DFT results

[HSEsol] rock-salt lanthanum antimonide (Fm-3m): unit-cell parameter a = 6.473 Å [experiment: a = 6.488 Å (NaCl type)]
[revTPSS] B2 LaAg: unit-cell parameter a = 3.772 Å [experiment: a = 3.792 Å (1.8 K, neutron diffraction)]
[optB86b-vdW] NaBO2 (R-3c): unit-cell parameter a = 11.942 Å, lattice parameter c = 6.334 Å [experiment: a = 11.93, c = 6.46 Å]
[RPBE] monoclinic Bi3O4Cl (C2/c): unit-cell parameter a = 20.375 Å, b lattice parameter = 5.911 Å, lattice parameter c = 5.987 Å, angle β between lattice vectors a and c = 106.90 °
[HSE] rhombohedral cadmium chloride (R-3m): unit-cell parameter a = 3.886 Å, lattice parameter c = 20.092 Å [experiment: a = 3.846, c = 17.479 Å]
[optB88-vdW] monoclinic ZrO2 (P21/c): unit-cell parameter a = 5.162 Å, b lattice parameter = 5.251 Å, lattice parameter c = 5.338 Å, angle β between lattice vectors a and c = 99.27 ° [experiment: a = 5.145, b = 5.208 Å (monoclinic (baddeleyite), on the paper's own axes)]
[r²SCAN+D3] chalcopyrite silver aluminium selenide: unit-cell parameter a = 5.972 Å, lattice parameter c = 10.854 Å [experiment: a = 5.968, c = 10.77 Å (chalcopyrite, 298 K)]
[vdW-DF2] LiGdF4 (I41/a): unit-cell parameter a = 5.302 Å, lattice parameter c = 11.212 Å